Calculated properties

chalcopyrite MgSiAs2 [I-42d] by HSEsol => calculated E<sub>g</sub> 1.8 eV; vs experimental value: band gap = 1.83 eV
C4H10N4O2 [P-1], at 4 GPa by r2SCAN0 => calculated E<sub>g</sub> 7.4 eV
Mn4 Ta1 Ti3 [Pmmm, orthorhombic] by HSE06 => calculated E<sub>g</sub> 0.0 eV
Cd4 Se7 Te1 Zn4 [P3m1, trigonal], [11-20], [0001] shear strain component = +2.25% by r²SCAN => calculated E<sub>g</sub> 0.3 eV
C<sub>3</sub>H<sub>6</sub>N<sub>8</sub> [P-1, triclinic], +2% equibiaxial strain in (001) by MS0 => calculated E<sub>g</sub> 4.6 eV
Ga1 Ir4 Ni3 [I4/mmm, tetragonal] by PBEsol => calculated E<sub>g</sub> 0.0 eV
Ta2Nb5 [I4/mmm] by PBEsol => calculated E<sub>g</sub> 0.0 eV
carbon diselenide [Pa-3, cubic], at 1.5 GPa by HSEsol => calculated E<sub>g</sub> 2.8 eV
Cu1 Ti1 Zr2 [P4mm, tetragonal], in the unit cell of TiMo<sub>2</sub>Cu by HSE06 => calculated E<sub>g</sub> 0.0 eV
Co7Si [Fm-3m] by PBEsol+DMFT => calculated E<sub>g</sub> 0.0 eV
Al3 Co4 Ga1 Hg4 Rh4 [P-43m, cubic], at 3 GPa by PBEsol => calculated E<sub>g</sub> 0.0 eV
Fe1 Hg1 [P4/mmm, tetragonal], in the unit cell of PtFe by GAM => calculated E<sub>g</sub> 0.0 eV
Cs2 F4 Sr1 [I4/mmm, tetragonal] by r2SCAN+SOC => calculated E<sub>g</sub> 6.5 eV
Al3 O14 Sb1 Si2 Sr3 [P321, trigonal], +0.75% equibiaxial strain in (0001) by HSE06 => calculated E<sub>g</sub> 5.9 eV
In1 Mg1 Sb1 Sn1 [P4mm, tetragonal] by HSE06 => calculated E<sub>g</sub> 0.0 eV
Bi1 C2 La6 Sb1 [Fm-3m, cubic] by AM05 => calculated E<sub>g</sub> 0.0 eV